- VLi3O4 in I-42m, no. 121: r2SCAN+D3 volume 10.3 Å³ per atom; vs observed: VLi3O4 (Pmn21): volume = 10.65 Å³/atom (diffraction)
- CrCo3AgSe5 in P3m1, no. 156: DFT (r2SCAN) formation energy -0.39 eV per atom
- PtNi3 in P63/mmc, no. 194: DFT-PBE formation energy -0.04 eV per atom
- AgTe3 in P21212, no. 18: DFT (r2SCAN) density 5.94 g/cm³, energy above competing phases 59 meV/atom, cohesive energy 2.40 eV/atom, states at Fermi level 0.29 per eV per atom
- Cs2SrV4O12 in P4/mmm: DFT (r2SCAN) volume 18.5 Å³ per atom; vs observed: volume = 18.40 Å³/atom (diffraction)
- VCaO3 in P4mm, no. 99: r2SCAN+U volume 11.4 Å³ per atom
- GaNi2Y6 in Immm, no. 71: DFT (r2SCAN) density 5.36 g/cm³, energy above competing phases 8 meV/atom, cohesive energy 4.45 eV/atom, states at Fermi level 0.87 per eV per atom
- B2C2N in R-3m, no. 166: DFT (r2SCAN) magnetic moment 0.00 μB per atom
- KNiTe in P4/nmm: r2SCAN+rVV10 volume 25.1 Å³ per atom
- SnTi5 in Cmmm, no. 65: DFT (r2SCAN) bulk modulus 114 GPa
- AgSeO4 in C2/c, no. 15: DFT (r2SCAN) largest atomic moment 0.43 μB, magnetisation 0.00 T, lead of parallel spins over the best other order -52.9 meV per magnetic atom
- RhLiSiO4 in Imma, no. 74, compare: mixture: PBE against the same mixture energy in PBE above the mixture of its competing phases 35 meV per atom
- SnFeCsS4 in Cm, no. 8, transition: Néel: r2SCAN+rVV10 fit to orders, Monte Carlo Néel temperature by the fit to orders 244 K
- TaTeI in R3m, no. 160: DFT (r2SCAN) calculated band gap 0.95 eV
- VBi2O5 in Cmc21, no. 36: r2SCAN+U+rVV10 formation energy -1.68 eV per atom
- YIr3B2 in P6/mmm: DFT (r2SCAN) formation energy -0.76 eV per atom
- ZnRbAs in P63/mmc, no. 194, temperature: 300, doping: 20: DFT (r2SCAN) complexity factor with 10²⁰ electrons per cm³ at 300 K 1.8, ratio of the best axis's peak power factor with electrons at 300 K to the worst axis's at that doping 3.6, complexity factor with 10²⁰ holes per cm³ at 300 K 1.9, ratio of the best axis's peak power factor with holes at 300 K to the worst axis's at that doping 49.8
- Dy4Ba3O9 in R32, no. 155: DFT (r2SCAN) density 7.35 g/cm³, energy above competing phases 21 meV/atom
- Ir3RhB4 in P63/mmc, no. 194: DFT (r2SCAN) volume 10.3 Å³ per atom
- NiCrGe in Pnma, no. 62: DFT (r2SCAN) calculated band gap 0.00 eV
- Rh2O3(II)-type Cr2O3: r2SCAN+U volume 9.4 Å³ per atom; vs observed: Cr2O3 (R-3c): volume = 9.65 Å³/atom (diffraction)
- RbSrBr3 in Cmcm: DFT (r2SCAN) electronic permittivity by r2SCAN 2.80
- Tl3Fe2Cl9 in P63/mmc: r2SCAN+U+rVV10 formation energy -1.15 eV per atom
- Ag2RbPS4 in I-42m, no. 121: hybrid DFT (HSE06) calculated least direct gap 2.77 eV
- Be3Rh in P63/mmc, no. 194: DFT (r2SCAN) bulk modulus 169 GPa
- ordered WTe1.5S0.5 in Cm, no. 8: r2SCAN+rVV10 volume 24.2 Å³ per atom
- HfBaSe3 in Cmc21, no. 36: r2SCAN+rVV10 formation energy -1.88 eV per atom
- V2BaOF6 in Cc, no. 9: DFT (r2SCAN) magnetic moment 0.40 μB per atom
- LuLiSiO4 in I-4, no. 82: DFT (r2SCAN) volume 10.5 Å³ per atom
- Cs3CoS3 in C2/m: DFT-PBEsol formation energy -0.86 eV per atom
- Au7Cs5As4 in P-3m1, no. 164: DFT (r2SCAN) magnetic moment 0.00 μB per atom
- CsSbO2 in C2/c, no. 15: r2SCAN+rVV10 density 5.16 g/cm³, cohesive energy 4.00 eV/atom